Simulation summary

NaLiNbO2 (P3m1, trigonal), under 10 GPa pressure by MACE-MPA-0 (machine-learned potential) → V/N 11.5 Å³/atom
HfZr2GeS8 (Pmm2) by DFT-PBE → V/N 26.6 Å³/atom
AgIn (P4/mmm), +1.2% biaxial strain in the (001) plane by DFT (LDA) → V/N 19.3 Å³/atom
Ir2NiRhAl8 (C222, orthorhombic) by DFT-PBEsol → V/N 15.4 Å³/atom
Sn2PbSi5 (Cmm2, orthorhombic), biaxially strained by +1% in the (001) plane by DFT-PBEsol → V/N 25.6 Å³/atom
TaVO5 (P21/m), at 10 GPa by DFT (r2SCAN) → V/N 12.3 Å³/atom; vs observed: TaVO5 (Pnma) at ambient pressure: volume 16.19 Å³/atom (diffraction)
HfTi2N3 (C2/m), +3% biaxial strain in the (001) plane by PET-OMat-S (machine-learned potential) → V/N 10.8 Å³/atom
WTiRu2O8 (P2/m, monoclinic), under uniaxial strain of -1.5% in the [001] direction by DFT (r2SCAN) → V/N 10.7 Å³/atom